Within GW (G0W0 from r2SCAN), ordered Cd0.25Zn0.75Se in R3m (under biaxial strain of +2.4% in the (11-20) plane) is found to have a theoretical smallest direct gap of 1.718 eV. In the lab, Cd0.25Zn0.75Se (alloy, F-43m) shows a band gap of 2.46 eV (film, 15 K, photoluminescence). Within r2SCANh, RbRhS2 in R-3m is found to have a theoretical smallest direct gap of 2.197 eV. Within DFT-PBEsol, Cs5H3F2 in C2/m (+2.4% biaxial strain in the (001) plane) is found to have a theoretical smallest direct gap of 2.763 eV. C2H6Zn in P21/c was studied in HSE06+D3, where its theoretical smallest direct gap equals 5.761 eV. CaAgSeCl in R-3m was studied in rVV10, where its theoretical smallest direct gap equals 1.388 eV. Ca2PdH4 in I4/mmm was studied in DFT-PBEsol, where its theoretical smallest direct gap equals 0.681 eV. Within hybrid DFT (HSE06), SiGe5 in P-4m2 is found to have a theoretical smallest direct gap of 0.911 eV. Within B1WC, BaAl2O4 in P6322 (+1.5% uniaxial strain along [0001]) is found to have a theoretical smallest direct gap of 5.611 eV. When unstrained BaAl2O4 (P63) is measured, the band gap is 5.8 eV (approximate). Within revPBE0, BaS3 in P-421m (+1.5% biaxial strain in the (001) plane, other dimensions held) is found to have a theoretical smallest direct gap of 3.293 eV. Experimentally, BaS3 (P-421m) has an optical gap of 2.6 eV (give or take 0.1, at room temperature, from a Tauc plot of transmittance, on a polycrystalline film). Within AM05, Al3NAs2 in I-4m2 is found to have a theoretical smallest direct gap of 0.251 eV. InSiTe2S in C2 (at a pressure of 1 GPa) was studied in HSE06+D3(BJ), where its theoretical smallest direct gap equals 1.484 eV. Within GW (G0W0 from HSE06), Rb2NaLiSe2 in P-4m2 is found to have a theoretical smallest direct gap of 4.279 eV. BaPbZr2O6 in Imm2 was studied in AM05, where its theoretical smallest direct gap equals 3.509 eV. Ba2TlInBr5Cl in P1 was studied in optB88-vdW, where its theoretical smallest direct gap equals 3.521 eV. Within DFT-PBEsol, Bi2Te2O7 in C2/m ([100] axis strained by +2%, remaining dimensions unchanged) is found to have a theoretical smallest direct gap of 2.945 eV. Zn3Al2S5Se in R3 (-1.5% equibiaxial strain in (0001), other strain components zero) was studied in WC, where its theoretical smallest direct gap equals 2.392 eV. Cu2GaBTe4 in I-4 (ε_[100] = -0.5%, uniaxial) was studied in hybrid DFT (HSE06), where its theoretical smallest direct gap equals 1.862 eV. Ge3Si6C in Cm (+1.5% uniaxial strain along [001]) was studied in r2SCAN+rVV10 (remark: doubtful: the gap is so narrow that the bands may be crossed or inverted), where its theoretical smallest direct gap equals 0.532 eV. YLuCu2Te4 in P2/m was studied in hybrid DFT (HSE06), where its theoretical smallest direct gap equals 1.339 eV and its hole mass (harmonic mean over directions) equals 0.330 m_e. SrPtAs2O8 in C2/m (on the lattice of BaPtAs2O8) was studied in TPSSh, where its theoretical smallest direct gap equals 2.752 eV. Within rVV10, Zr2PtS4Se2 in C2/m is found to have a theoretical smallest direct gap of 0.817 eV. Within DFT (r2SCAN), BaNiO3 in P63mc (+0.8% uniaxial strain along [1-100]) is found to have a theoretical smallest direct gap of 1.722 eV. Within HSEsol, Na2PtI6 in R-3 (ε_[11-20] = -3%, uniaxial) is found to have a theoretical smallest direct gap of 2.015 eV. Within optB88-vdW, Ba3AsBr3 in Pm-3m is found to have a theoretical smallest direct gap of 1.098 eV.